crystal, symmetry, system, method, volume [Å³ per atom], experimental value
Cu2Ga2S3Se, C2, -, vdW-DF-C09, 19, -
WTi3Si4, Pmm2, at 6 GPa, r²SCAN, 14, -
SnGe7Se5Te3, Pm, +1.5% biaxial strain in the (001) plane, rev-vdW-DF2, 26, -
Hg₃SeTe₂, "P3m1, #156", -, r²SCAN+rVV10, 33, -
Hf3BC2, I4/mmm, at 8 GPa, PET-OMAD-S (machine-learned potential), 12, -
rhombohedral BaTiO3, R3m, +1.5% biaxial strain in the (0001) plane, WC, 13, unstrained BaTiO3 (R3m): volume 12.84 Å³/atom (diffraction)
RhGe, Pm-3m, -, PET-MAD-S 1.6 (machine-learned potential), 14, RhGe (Pnma): volume 15.01 Å³/atom (diffraction)
AlLi₂NiO₄, "C2/m, #12", "(001) biaxial strain, ε = -3%", PET-OMat-S (machine-learned potential), 8, -